With RPA@r2SCAN, we obtain for TiCr2Mn (F-43m) a formation energy of -0.06 eV per atom. Calculations on SnSi$_7$ (#146) with DFT (r2SCAN) (remark: without LO-TO splitting) yield a highest zone-center phonon frequency of 472 cm⁻¹. Calculations on Cu$_2$CdHfSe$_2$Te$_2$ (#42) (+1% biaxial strain in the (001) plane, other dimensions held) with DFT-LDA yield an energy relative to the unstrained cell of 2.004 meV/atom and a mean in-plane stress, positive in tension of 1.329 GPa. Calculations on CsRbMg$_3$SiAs$_4$ (#3) with DFT (PBEsol) (remark: doubtful) yield a mean electronic relative permittivity of 7.537 and a long-wavelength refractive index (mean over directions) of 2.745. Calculations on SrIrZn$_2$ (#160) (-4.5% biaxial strain in the (0001) plane, other dimensions held) with DFT (r2SCAN) yield a mean distance to the nearest neighbour of 2.620 Å, a shortest distance from Sr to its first shell of neighbours of 3.136 Å and a longest distance from Sr to its first shell of neighbours of 3.340 Å. With DFT (r2SCAN), we obtain for ThSi2-type YSi$_2$ a volume of 19.2 Å³ per atom. Experimentally, YSi2 (P6/mmm) has a volume of 17.53 Å³/atom (diffraction). With DFT (PBEsol), we obtain for rhombohedral GeTe (remark: without LO-TO splitting) a highest zone-center phonon frequency of 120 cm⁻¹. As measured, GeTe (R3m) has a highest zone-centre phonon of 127 cm⁻¹ (rhombohedral ferroelectric, Raman scattering). Calculations on AlSb (F-43m) (-0.75% biaxial strain in the (110) plane) with DFT (PBEsol) yield a volume of 29.0 Å³ per atom. Experiment gives unstrained AlSb (F-43m) a volume of 28.86 Å³/atom (diffraction). Calculations on NaAgBr$_6$ (#148) with DFT (PBEsol) yield a calculated band gap of 0.00 eV. Calculations on Sc$_2$PtO$_2$ (#139) with WC yield a volume of 14.0 Å³ per atom. Calculations on Hf$_5$Zn (#123) with PET-OMat-S (machine-learned potential) yield a volume of 21.1 Å³ per atom. Calculations on PtAl$_4$Sn (#123) with WC yield a density of states within about 0.2 eV of the Fermi level of 0.275 states/eV per atom. Calculations on ZrVRu$_2$ (#225) with optB88-vdW yield a density of states within about 0.2 eV of the Fermi level of 1.350 states/eV per atom and a mean Fermi velocity of 2.220 10⁵ m/s. Calculations on HfPdCuSn (#216) with r2SCAN+SOC yield a formation energy of -0.42 eV per atom. Calculations on GeRu$_2$O$_6$ (#162) with SCAN (remark: doubtful: the run may have ended in a false, metastable or unconverged electronic or spin state) yield a density of states within about 0.2 eV of the Fermi level of 0.809 states/eV per atom and a largest spin moment on one atom of 0.000 μB. Calculations on Sr2CdO3 (Immm) (on the lattice of Ca2CdO3) with DFT (PBEsol) yield a lowest optical phonon at the zone centre (negative if imaginary) of 120.4 cm⁻¹, a mean electronic relative permittivity of 4.517 and a long-wavelength refractive index (mean over directions) of 2.125. With DFT (r2SCAN), we obtain for ZnPd2Cu (Fm-3m) (-0.8% biaxial strain in the (110) plane) (remark: without LO-TO splitting) a highest zone-center phonon frequency of 223 cm⁻¹. With r2SCAN+rVV10, we obtain for FeAl (#74) (+3% biaxial strain in the (001) plane) a calculated band gap of 0.00 eV. Experiment gives unstrained FeAl (Pm-3m) a band gap of 0 eV (metallic, no gap). With SevenNet-l3i5 (machine-learned potential), we obtain for PtGe$_2$ (#225) a volume of 18.4 Å³ per atom. Experiment gives PtGe2 (Pnnm) a volume of 17.39 Å³/atom (diffraction). Calculations on LaZnSi (#194) with DFT (r2SCAN) yield a density of states within about 0.2 eV of the Fermi level of 0.637 states/eV per atom, a shear modulus (Hill average) of 62.47 GPa, a Young's modulus (Hill average) of 149.2 GPa, an elastic constant C11 of 180.7 GPa, an elastic constant C12 of 40.21 GPa and an elastic constant C13 of 41.86 GPa. With hybrid DFT (HSE06), we obtain for Sc$_4$As$_3$Te (#65) (remark: doubtful: it includes the strain energy of another functional's geometry) a formation energy of -1.55 eV per atom. Calculations on WZrS$_2$Se$_2$ (#156) (+0.8% biaxial strain in the (0001) plane) with r2SCAN+rVV10 yield a strain normal to the (0001) plane of -0.318 %. Calculations on MgYZn$_2$In (#119) with hybrid DFT (HSE06) yield a calculated band gap of 0.00 eV. Calculations on BaCdO$_2$ (#152) with MACE-MPA-0+D3(BJ) (machine-learned potential) yield a volume of 20.1 Å³ per atom. When BaCdO2 (Pnma) is measured, the volume is 16.86 Å³/atom (diffraction).